Calculated properties

Compound; Symmetry; System; Method; Remark; Result; experimental value
PtS2; -; sheet; DFT-HSE06; -; E_vac − E_VBM 7.1 eV; -
ZrVMn; Imma; on the lattice of ZrNbMn; DFT-PBE; doubtful; net spin moment 0.1 μB per atom; -
ZrHfCN; P2/m; -; DFT-PBEsol; -; "length of lattice vector a 5.619 Å; lattice parameter b 3.241 Å; c 5.620 Å; ρ 10.18 g/cc; mean distance to the closest neighbouring atom 2.289 Å; β (conventional cell) 109.5 degrees"; -
indium gallium arsenide (InGa₂As₃); P6₃mc; -; DFT-r2SCAN; -; B0 65 GPa; -
scandium indium yttrium nitride (Sc₄In₃YN₈); Pm; +1.6% biaxial strain in the (001) plane; DFT-r2SCAN; -; volume per atom 13 A^3/atom; -
Co-Ni-Pd compound CoNi₂Pd₂; R3m; -; DFT-PBEsol; -; E_form 0.1 eV/atom; -
SnMg₄SiO₈; P3m1; -; rigid-ion Morse (force field); -; volume per atom 12 A^3/atom; -
ordered Sn₀.₁₂₅Ge₀.₈₇₅; Cm; -2% biaxial strain in the (001) plane; DFT-PBEsol; -; "length of lattice vector a 13.29 Å; lattice parameter b 4.005 Å; c 7.178 Å; ρ 5.523 g/cc; mean distance to the closest neighbouring atom 2.450 Å; distance from tin to the closest atom in its first coordination shell 2.570 Å"; -
copper indium aluminum oxide (Cu₂InAlO₄); P3̄m1; -; DFT-PBEsol; -; "GH 48.29 GPa; Young's modulus (Voigt–Reuss–Hill average) 130.9 GPa; elastic stiffness c11 199.3 GPa; elastic stiffness c12 85.53 GPa; elastic stiffness c13 111.3 GPa"; -
GeBi₂Te₄; -; 2D form, +3% biaxial strain in its plane; DFT-PBE; -; calculated minimum direct band gap 1.097 eV; -
In₃PSb₂; P3m1; -; PET-OMat-S (machine-learned potential); -; B0 41 GPa; -
Co-Fe compound CoFe; R3̄m; -0.75% uniaxial strain along [0001]; PET-OMat-S (machine-learned potential); -; "strain energy 0.438 meV atom⁻¹; longitudinal stress in uniaxial tension (+) or compression (−) -1.647 GPa"; -
thallium indium arsenide (TlInAs₂); P4/mmm; -; LDA+SOC; -; "density of electronic states g(E) within roughly 0.2 eV on either side of the Fermi level 0.407 states/eV per atom; average electron speed at the Fermi level 7.832 10⁵ m/s"; -
C; Fd3̄m; -; SevenNet-l3i5 (machine-learned potential); -; volume per atom 6 A^3/atom; volume 5.67 Å³/atom (313 K, diffraction)
Ru; -; +2% biaxial strain in the (0001) plane; CHGNet 0.3.0 (machine-learned potential); -; volume per atom 14 A^3/atom; unstrained Ru (P63/mmc): volume 13.57 Å³/atom (diffraction)
ordered Sc₀.₅In₀.₅N; R3̄m; +2.4% biaxial strain in the (0001) plane; DFT-r2SCAN; -; calculated band gap 2.3 eV; -